First-principles data

Nb₄N₅ (I4/m, #87), -0.8% biaxial strain in the (001) plane | PET-MAD-S 1.6 (machine-learned potential) | min. optical phonon freq. at Γ (imag. as negative) 134.0 cm^-1
Rb2Mg2AsSb (P4mm) | PET-OMat-S (machine-learned potential) | bulk modulus K 21 GPa
Ni₃Ba₂ (P3̄m1, #164) | DFT-PBEsol | atomic volume 26.7 Å^3/atom
perovskite bismuth indate (Pna2₁, #33), +1.5% biaxial strain in the (010) plane, other dimensions held | PET-OMat-S (machine-learned potential) (remark: without LO-TO splitting) | maximum zone-center phonon frequency (no LO-TO splitting) 533 cm^-1
Pb₂CaTeO₆ (C2/m, #12) | DFT-HSE06 (remark: without LO-TO splitting) | maximum zone-center phonon frequency (no LO-TO splitting) 741 cm^-1
AlSc₂N₃ (I4/mmm, #139), at 3 GPa | mBJ | computed E_gap 1.23 eV
RbBrCl₂ (R3̄m, #166) | vdW-DF2 (remark: without LO-TO splitting) | maximum zone-center phonon frequency (no LO-TO splitting) 236 cm^-1
AlAu₆Ta (P4/mmm, #123) | DFT-PBEsol | computed E_gap 0.00 eV
Zn₂P (C2/m, #12) | DFT-PBEsol (remark: doubtful) | a-axis lattice constant 5.442 Å
Ga₂InBAs₄ (R3m, #160), -1.6% biaxial strain in the (0001) plane | DFT (LDA) | N(E) within ~0.2 eV of E_F 0.035 states/eV per atom
RbAlSi (P-6m2) | PET-MAD-S 1.6 (machine-learned potential) | C44 14.26 GPa | ν_H 0.217 | polycrystalline longitudinal sound velocity 5.177 km s⁻¹ | isotropic aggregate V_S 3.111 km s⁻¹ | Debye temperature from elastic constants 329.4 K
double perovskite InBa₂SbO₆ | SevenNet-0 (machine-learned potential) | E_form -2.18 eV/atom
Nb₆C₂ON₃ (Cm, #8) | DFT (LDA) | N(E) within ~0.4 eV of E_F 0.160 states/eV per atom
Sc₃AsS₂ (C2/m, #12) | PET-MAD-S 1.6 (machine-learned potential) | atomic volume 18.6 Å^3/atom
AlGa₃InN₅ (R3m, #160), -0.8% biaxial strain in the (0001) plane | HISS | atomic volume 11.6 Å^3/atom
AgRh₂Ge (P4/mmm, #123) | PET-OMat-S (machine-learned potential) (remark: without LO-TO splitting) | maximum zone-center phonon frequency (no LO-TO splitting) 252 cm^-1
MnNbRb₂F₆ (Fm3̄m, #225) | MACE-MPA-0 (machine-learned potential) | min. optical phonon freq. at Γ (imag. as negative) 63.85 cm^-1
ordered Mg₀.₅Hg₀.₅S (R3̄m, #166) | PET-OMAD-S (machine-learned potential) | min. optical phonon freq. at Γ (imag. as negative) 79.13 cm^-1
Al₄ZnCa (F4̄3m, #216) | mBEEF | N(E) within ~0.2 eV of E_F 0.428 states/eV per atom
Mn6Bi3SeS2 (C2/m) | PBEsol+DMFT | largest paramagnetic-state d-shell local moment at long times 4.058 μB | largest equal-time local magnetic moment of any d shell 4.131 μB
AlSb (aluminum antimonide) (F4̄3m, #216), +0.75% shear strain between [110] and [001] | optB88-vdW | computed minimum direct band gap 1.350 eV; vs experimental value: unstrained AlSb (F-43m): smallest direct gap = 2.22 eV (300 K)
CrB-type yttrium monosilicide | DFT-r2SCAN | N(E) within ~0.2 eV of E_F 0.479 states/eV per atom | mean Fermi velocity ⟨v_F⟩ 4.640 10⁵ m/s | orientationally averaged unscreened plasma frequency 3.793 eV | ρ × λ (directional average) 17.67 10⁻¹⁶ Ω m²
Ba₂TeI₂ (R3̄m, #166) | PBE0+SOC | computed minimum direct band gap 4.237 eV
MoSi2 (P4/mmm) | DFT-PBEsol | atomic volume 16.2 Å^3/atom; vs experimental value: MoSi2 (I4/mmm): volume = 13.42 Å³/atom (diffraction)
Sc2CuAl (Amm2) | LDA (VWN) | N(E) within ~0.2 eV of E_F 0.962 states/eV per atom | mean Fermi velocity ⟨v_F⟩ 2.560 10⁵ m/s
AgRhMg₄ (P4/mmm, #123), at 3 GPa | PBEsol+SOC | N(E) within ~0.2 eV of E_F 0.282 states/eV per atom
PtS₂ (platinum disulfide) (P6₃mc, #186) | r²SCANh | computed E_gap 1.51 eV; vs experimental value: PtS2 (P-3m1): band gap = 0.7 eV (powder, quoted from Hulliger)
GaPd₂Mg (P4/mmm, #123) | RPA@r²SCAN | E_form -0.73 eV/atom
Ru₇Ti (Fm3̄m, #225) | DFT-r2SCAN | atomic volume 13.7 Å^3/atom
CuAg₂GeTe₄ (I4̄2m, #121) | DFT (LDA) (remark: without LO-TO splitting) | maximum zone-center phonon frequency (no LO-TO splitting) 207 cm^-1
KRb₂CsS₂ (P4̄m2, #115) | BLYP (remark: doubtful) | hole effective mass (harmonic mean over directions) 2.775 m₀
InLu₂Se (R3̄m, #166), on the lattice of Sc2InSe | MS-PBEl | N(E) within ~0.2 eV of E_F 0.407 states/eV per atom | mean Fermi velocity ⟨v_F⟩ 5.590 10⁵ m/s